Computed values

LaY<sub>4</sub>In<sub>5</sub> (P4/mmm) | r²SCAN | lattice constant a: 3.790 Å | lattice constant c: 19.04 Å | density: 6.490 g/cm³ | mean distance to the nearest neighbour: 3.269 Å
pyrochlore Gd<sub>2</sub>Mn<sub>2</sub>O<sub>7</sub> | PBE+U | lattice constant a: 10.13 Å
FeAl2B2 (P4/mbm) | r²SCAN | lattice constant a: 5.497 Å | lattice constant c: 3.143 Å | density: 4.596 g/cm³ | mean distance to the nearest neighbour: 2.022 Å
PbSn<sub>2</sub>HgTe<sub>4</sub> (Cmmm) | r²SCAN | lattice constant a: 8.925 Å | lattice constant b: 12.75 Å | lattice constant c: 4.477 Å | density: 7.537 g/cm³ | mean distance to the nearest neighbour: 3.139 Å
Zr<sub>4</sub>HfSiN<sub>2</sub> (P-6m2), (0001) biaxial strain, ε = +1.2% | r²SCAN | lattice constant a: 3.289 Å | lattice constant c: 14.46 Å | density: 7.350 g/cm³ | mean distance to the nearest neighbour: 2.470 Å | shortest distance from N to its first shell of neighbours: 2.286 Å | longest distance from N to its first shell of neighbours: 2.294 Å
TaNb<sub>2</sub>MoS<sub>8</sub> (Pmm2) | r2SCAN+D3(BJ) | lattice constant a: 3.292 Å | lattice constant b: 12.20 Å | lattice constant c: 5.710 Å | density: 5.207 g/cm³ | mean distance to the nearest neighbour: 2.443 Å | shortest distance from S to its first shell of neighbours: 2.426 Å
ZrSi<sub>2</sub> (Cmcm) | r²SCAN | lattice constant a: 3.688 Å | lattice constant b: 14.86 Å | lattice constant c: 3.666 Å | density: 4.870 g/cm³ | mean distance to the nearest neighbour: 2.571 Å [observed: a = 3.72, b = 14.76, c = 3.67 Å (diffraction, on the paper's own axes), density 4880 kg/m³ (orthorhombic)]
IBr<sub>3</sub> (P-1), at 2 GPa | HSE06+D3 | lattice constant a: 5.501 Å | lattice constant b: 5.909 Å | lattice constant c: 8.488 Å | density: 4.808 g/cm³ | mean distance to the nearest neighbour: 2.593 Å | shortest distance from I to its first shell of neighbours: 2.503 Å
PbCd<sub>3</sub>S<sub>4</sub> (Pm), (001) biaxial strain, ε = +0.75% | HSE06 | lattice constant a: 7.138 Å | lattice constant b: 4.234 Å | lattice constant c: 7.361 Å | density: 5.033 g/cm³ | mean distance to the nearest neighbour: 2.579 Å | shortest distance from S to its first shell of neighbours: 2.545 Å
h-BN (P6<sub>3</sub>/mmc), (0001) biaxial strain, ε = -4.5% | r2SCAN+rVV10 | lattice constant a: 2.389 Å | lattice constant c: 6.462 Å | density: 2.581 g/cm³ | mean distance to the nearest neighbour: 1.379 Å | shortest distance from B to its first shell of neighbours: 1.379 Å | longest distance from B to its first shell of neighbours: 1.379 Å [observed: unstrained BN (hexagonal (h-BN), P63/mmc): a = 2.5, c = 6.66 Å; unstrained BN (layered, graphite-like, P63/mmc): density 2.25 g/cm³]
matlockite-type GdOCl, -3% uniaxial strain parallel to [001] | GGA-PBEsol | lattice constant a: 3.941 Å | lattice constant c: 6.443 Å | density: 6.928 g/cm³ | mean distance to the nearest neighbour: 2.482 Å | shortest distance from Cl to its first shell of neighbours: 2.912 Å | longest distance from Cl to its first shell of neighbours: 3.941 Å [observed: unstrained GdOCl (P4/nmm): a = 3.95, c = 6.672 Å (powder X-ray diffraction)]
Y<sub>2</sub>Mn<sub>3</sub>FeSi<sub>4</sub> (P-4m2) | GGA-PBEsol | lattice constant a: 3.844 Å | lattice constant c: 10.14 Å | density: 5.662 g/cm³ | mean distance to the nearest neighbour: 2.453 Å